Simulation summary

WMoO6 (space group P4mm), +1% biaxial strain in the (001) plane by HSE06@PBE => theoretical E_g 1.79 eV
LaBiAl₂O₆ (space group #155) by PBE => hole effective mass m_h* harmonically averaged over directions 1.848 m_0
YNbO₄ (space group #13), P2/c starting geometry by PBE => cell volume per atom 12.5 Å³/atom; vs observed: YNbO4 (C2/c): volume = 12.36 Å³/atom (diffraction)
CsVBr3 (space group P63/mmc) by HSE06+D3(BJ) (remark: not the ground state) => magnetic moment per atom 0.60 Bohr magnetons per atom
Hf₃Zr₃C₂N₂ (space group #6), biaxially strained by -0.8% in the (010) plane by LDA => density of electronic states g(E) within roughly 0.2 eV on either side of the Fermi level 0.602 states/eV per atom, elastic strain energy 2.533 meV/atom, average in-plane normal stress (+ tensile, − compressive) -3.552 GPa
In₃PAsSb (space group #156), sheared by +1.5% between the [1-100] and [0001] axes by PBEsol => elastic strain energy 0.444 meV/atom, shearing stress 0.327 GPa
Bi₂Te₃ (space group #166), biaxially strained by +1.5% in the (0001) plane by GFN1-xTB (tight binding) => elastic strain energy 1.807 meV/atom, average in-plane normal stress (+ tensile, − compressive) 0.636 GPa
MgCdZn2O4 (space group Amm2), -0.75% uniaxial strain along [010] by PBE => cell parameter a 3.365 Å, unit cell dimension b 7.934 Å, c 8.380 Å, ρ 4.921 g/cm^3, average nearest-neighbor distance 2.014 Å, minimum first-shell distance around Cd 2.147 Å